Comparing methods with experiment: volume

CuC10N2H6Br6 (P-1)
- experiment: 16.30 Å³/atom (295 K, diffraction)
- calculated, r2SCAN+rVV10: 15.62 Å³/atom

K2Cr2HAsO10 (P32)
- experiment: 15.61 Å³/atom (296 K, diffraction)
- experiment: 15.62 Å³/atom (294 K, diffraction)
- calculated, DFT-r2SCAN: 15.52 Å³/atom

B2 TiAu (Pm-3m)
- experiment: 17.23 Å³/atom (diffraction)
- calculated, DFT-r2SCAN: 17.3 Å³/atom
- calculated, DFT-PBEsol: 16.78 Å³/atom
- calculated, AM05: 16.59 Å³/atom

Rb4PbO3 (Pbca)
- experiment: 24.84 Å³/atom (diffraction)
- calculated, DFT-r2SCAN: 25.02 Å³/atom
- calculated, r2SCAN+rVV10: 24.19 Å³/atom